Computed values

With LDA, we obtain for GaAlSb2 in I-42d a volume per atom of 28.0 Å³/atom.

With r2SCAN+rVV10, we obtain for CdMgSn in P4/nmm a ΔEf of -0.07 eV/atom.

With PET-OMAD-S (machine-learned potential), we obtain for antifluorite disodium selenide a Hill shear modulus of 13.85 GPa, a VRH-averaged elastic modulus E of 34.69 GPa, a C11 of 42.26 GPa, a C12 of 13.82 GPa, a C44 of 13.62 GPa and a frequency of the highest optical mode at Γ in the computed cell of 217.7 1/cm.

With HSE12+SOC, we obtain for La4SnP in P4/mmm a calculated VBM–CBM gap of 0.00 eV.

With r²SCAN, we obtain for ScCoFeGe2 in I-4m2 (-0.75% biaxial strain in the (001) plane) a near-Fermi-level density of states (DOS, window half-width ≈ 0.2 eV) of 0.537 states/eV per atom, an energy difference ΔE with respect to the unstrained lattice of 1.406 meV/atom and a ⟨σ∥⟩ (tension positive) of -1.949 GPa.

Measurements on unstrained Ta3Au (Pm-3n) find a volume of 17.78 Å³/atom (diffraction). Calculations on A15 Ta3Au (+1% biaxial strain in the (001) plane) with HSE yield a volume per atom of 18.0 Å³/atom.

With GGA-PBEsol, we obtain for Sc3PdAg2 in P4/mmm a volume per atom of 18.7 Å³/atom.

With r²SCAN, we obtain for Ca2OTe in I-42d a directionally averaged hole effective mass (harmonic mean) of 1.910 m_0.

Calculations on Cd2MgZnS2Se2 in Pm with r²SCAN yield a direction-averaged optical dielectric constant of 5.363 and a direction-averaged n(0) of 2.316.

Calculations on FePt2Ni in P4/mmm (+1% biaxial strain in the (001) plane) with HSE (remark: without LO-TO splitting) yield a maximum zone-center phonon frequency (no LO-TO splitting) of 242 1/cm.

Calculations on NbFeNiGa in I-4m2 with r2SCAN+rVV10 yield a volume per atom of 13.1 Å³/atom.

When unstrained BP (adamantine, F-43m) is measured, the band gap is 2.0 eV (300 K). With r2SCAN+D4, we obtain for zincblende boron monophosphide in F-43m (+3% shear strain between [110] and [001]) a calculated VBM–CBM gap of 1.24 eV.

With PET-OMat-S (machine-learned potential), we obtain for Zr3Co4Ge4 in Immm (-2.4% biaxial strain in the (001) plane, other dimensions held) an energy difference ΔE with respect to the unstrained lattice of 21.98 meV/atom and a ⟨σ∥⟩ (tension positive) of -10.32 GPa.

With HSE06+D3(BJ), we obtain for Al3GaTe2SeS in Cm a directionally averaged hole effective mass (harmonic mean) of 0.459 m_0, a Hill shear modulus of 19.29 GPa, a VRH-averaged elastic modulus E of 48.21 GPa, a frequency of the highest optical mode at Γ in the computed cell of 471.5 1/cm and a Hill-averaged Poisson ratio of 0.250.

Calculations on Sn3GeS2Se6 in P3m1 (-1.6% biaxial strain in the (0001) plane) with rVV10 yield a lowest zone-centre optic mode frequency (negative when imaginary) of 16.02 1/cm.

With WC, we obtain for HgCd5S3Se3 in P3m1 a lowest zone-centre optic mode frequency (negative when imaginary) of 18.93 1/cm.

Calculations on NaLi3Te2 in P-4m2 with GGA-PBEsol yield a calculated VBM–CBM gap of 2.52 eV.

Calculations on CrSi2 in Fddd (+2% biaxial strain in the (001) plane) with rev-vdW-DF2 yield an energy difference ΔE with respect to the unstrained lattice of 8.175 meV/atom and a ⟨σ∥⟩ (tension positive) of 5.333 GPa.

Calculations on MgSnBi2 in I-42d with r2SCAN+D3(BJ) (remark: doubtful: it includes the strain energy of another functional's geometry) yield a ΔEf of -0.02 eV/atom.

With GGA-PBEsol, we obtain for TiPtCu2 in P4/mmm a near-Fermi-level density of states (DOS, window half-width ≈ 0.2 eV) of 1.308 states/eV per atom, a ⟨vF⟩ of 2.315 10⁵ m/s, a Hill shear modulus of 36.18 GPa, a VRH-averaged elastic modulus E of 101.9 GPa, a C11 of 225.3 GPa and a C12 of 198.4 GPa.

Calculations on PbZnO2 in Pnma (at 8 GPa) with DD-r2SCANH yield a calculated VBM–CBM gap of 3.04 eV.

Calculations on BaPdO3 in P63mc with LDA yield a calculated lowest direct bandgap of 1.636 eV.

Calculations on černýite (copper cadmium tin sulphide) (+1.2% uniaxial strain along [100]) with GGA-PBEsol yield a volume per atom of 20.7 Å³/atom.

With LDA, we obtain for Ca2PtGaO6 in R-3 (at 4 GPa) a volume per atom of 10.7 Å³/atom.

With r²SCAN, we obtain for ZrAuGa2 in P4/mmm an a-axis length of 4.198 angstrom, a cell length c of 3.962 angstrom, a crystal density of 10.17 g/cm3 and an average distance from each atom to its closest neighbor of 2.886 angstrom.

With LDA, we obtain for BaCu4As2 in Cmmm (at 10 GPa) a near-Fermi-level density of states (DOS, window half-width ≈ 0.2 eV) of 0.354 states/eV per atom.

Calculations on delafossite AgAlO2 in R-3m (-1.5% biaxial strain in the (10-10) plane) with PBEsol on HSE06 bands+SOC yield a mean mobility of electrons over crystal directions at room temperature of 88.50 cm² V⁻¹ s⁻¹, an average electron mobility in the strained plane at room temperature of 105.8 cm² V⁻¹ s⁻¹ and a cross-plane electron mobility (normal to the strained plane, 300 K) of 53.96 cm² V⁻¹ s⁻¹.

Calculations on Ca3SeC3 in Cmmm (+1% uniaxial strain along [010]) with MS1 yield a calculated VBM–CBM gap of 0.65 eV.

With PET-OMat-S (machine-learned potential), we obtain for SbAu3 in Pmmn a volume per atom of 20.3 Å³/atom.

With HISS, we obtain for ScAg2Zn in Fm-3m a calculated VBM–CBM gap of 0.00 eV.

Calculations on CsAgSnCl6 in P312 (+6.75% shear strain between [11-20] and [1-100]) with r²SCAN yield an energy difference ΔE with respect to the unstrained lattice of 2.024 meV/atom and a τ_shear of 0.280 GPa.

With HSE, we obtain for Co4Hf3Ga in Im-3m a calculated VBM–CBM gap of 0.00 eV.